| compound | space group | experimental value | theory | average volume per atom [Å^3/atom] |
|---|---|---|---|---|
| ZrMn3S5 | No. 63 | - | r2SCAN+rVV10 | 18.1 |
| SnCuP | No. 186 | - | r2SCAN+rVV10 | 19.9 |
| SnZn2Zr2 | No. 8 | - | r2SCAN | 19.0 |
| Be2B6O11 | P1 | - | r2SCAN | 7.1 |
| Al3Ir4Mn2 | No. 139 | - | r2SCAN | 13.6 |
| HfSc2Si | No. 86 | - | r2SCAN | 20.8 |
| AlV4C4 | No. 87 | - | PBEsol | 9.7 |
| Mn4CrC3 | No. 63 | - | PBEsol | 8.6 |
| arsenic trioxide (As2O3) | No. 34 | As2O3 (P21/c): volume 16.34 Å³/atom (298 K, diffraction) | HSE06+D3 | 15.8 |
| Ba2OTe | No. 129 | volume 31.49 Å³/atom (200 K, diffraction) | r2SCAN | 32.4 |
| AlAu2 | No. 62 | - | r2SCAN | 16.6 |
| PtZr2Sb4 | No. 11 | - | r2SCAN+rVV10 | 22.7 |
| Pd5Si2F2 | P21 | - | r2SCAN | 16.3 |
| Fe2Bi3SbO10 | No. 58 | - | r2SCAN+U+rVV10 | 13.2 |
| Y2UFe6Ru3B6 | R-3m | - | r2SCAN | 11.8 |
| Al2PdFe | No. 123 | - | r2SCAN | 13.0 |
| TiCaC | No. 129 | - | r2SCAN | 17.4 |
| ZrNbSi2 | Pmn21 | - | r2SCAN | 16.4 |
| BiYS3 | No. 12 | - | r2SCAN | 27.2 |
| IrThRb2O6 | No. 146 | - | r2SCAN | 18.2 |
| Sc2PdSrO6 | No. 14 | - | r2SCAN | 13.2 |
| Co11Li22O20F4 | No. 5 | - | r2SCAN+U | 9.0 |
| MgZnBeO3 | P21 | - | r2SCAN | 9.8 |
| BaIn2ZrSe6 | R-3m | - | r2SCAN | 28.4 |